Cs3Cu2I in P4/mmm by DFT-PBEsol -> bulk modulus K 11 GPa
cubic Pd6Zn2B in Fm-3m by DFT-PBEsol -> bulk modulus K 181 GPa
tetragonal PdPtIr2 in P4/mmm by DFT-HSE06 -> bulk modulus K 304 GPa
monoclinic Al4Cu2MoNb in C2 by MACE-MPA-0 (machine-learned potential) -> bulk modulus K 147 GPa
tetragonal Al3Pt2Ta in P4/mmm by PET-OMat-S (machine-learned potential) -> bulk modulus K 170 GPa
ZrSeS4 in P2/m by r2SCAN+D3(BJ) -> bulk modulus K 37 GPa
SrBa2As2 in P-3m1 by DFT-r2SCAN -> bulk modulus K 33 GPa
monoclinic SnNb3O8 in P2 by PET-OMat-S (machine-learned potential) -> bulk modulus K 86 GPa
orthorhombic Ga2SeTe2 in Imm2 by PET-OMAD-S+D3(BJ) (machine-learned potential) -> bulk modulus K 36 GPa; vs observed: Ga2SeTe2 (defect zincblende, periodic 2D vacancy structures, F-43m): bulk modulus 45 GPa (powder, 300 K, high-pressure X-ray diffraction in diamond anvil cell)
orthorhombic NiCu2 in Cmcm by DFT-r2SCAN -> bulk modulus K 185 GPa
Pt3Ni3Cd2 in Pmmm by MACE-MPA-0 (machine-learned potential) -> bulk modulus K 150 GPa
NpN in P63mc by PET-OMat-S (machine-learned potential) -> bulk modulus K 121 GPa
orthorhombic InMn2WB4 in Pmmm by PET-OMat-S (machine-learned potential) -> bulk modulus K 172 GPa
monoclinic C2N2O6Se2 in C2/c by rVV10 -> bulk modulus K 16 GPa
Al3BNAs3 in Cm by PET-MAD-S 1.6 (machine-learned potential) -> bulk modulus K 90 GPa
tetragonal Mo5NbTi2 in P42/mmc by PET-OMAD-S (machine-learned potential) -> bulk modulus K 195 GPa
tetragonal SrBaTe2 in P4/mmm by DFT-r2SCAN -> bulk modulus K 33 GPa
monoclinic PtMnS4 in C2/m by rev-vdW-DF2 -> bulk modulus K 45 GPa
hexagonal PdFeS2 in P-6m2 by MACE-MPA-0 (machine-learned potential) -> bulk modulus K 86 GPa
orthorhombic Al2Ga3Hf3 in Pmmm by HSEsol -> bulk modulus K 118 GPa
AgCdCO3H in P-6m2 by DFT-PBEsol -> bulk modulus K 82 GPa
orthorhombic Zn4Pd in Immm by DFT-r2SCAN -> bulk modulus K 115 GPa
tetragonal PtCo4Ir3 in P4mm by MACE-MPA-0 (machine-learned potential) -> bulk modulus K 270 GPa
orthorhombic InPd4Au in Cmmm by DFT-r2SCAN -> bulk modulus K 162 GPa
Ga2Se3S2 in Cm by DFT-HSE06 -> bulk modulus K 15 GPa
rhombohedral Sc8AsP3Te4 in R-3m by PET-OMAD-S (machine-learned potential) -> bulk modulus K 84 GPa
Pt2Cu7 in Immm by EAM (force field) -> bulk modulus K 133 GPa
monoclinic Sr2Pb2Mg2P2BiSb in Cm by PET-MAD-S 1.6 (machine-learned potential) -> bulk modulus K 33 GPa
Ta6MoW4Cu in Imm2 by MACE-MPA-0 (machine-learned potential) -> bulk modulus K 271 GPa
monoclinic Li4La4SiGe3 in C2 by DFT-PBEsol -> bulk modulus K 52 GPa
monoclinic Mg2CaS3 in C2/m by DFT-r2SCAN -> bulk modulus K 72 GPa
rhombohedral Ni3Pt2Pd3 in R3m by PET-OMat-S (machine-learned potential) -> bulk modulus K 192 GPa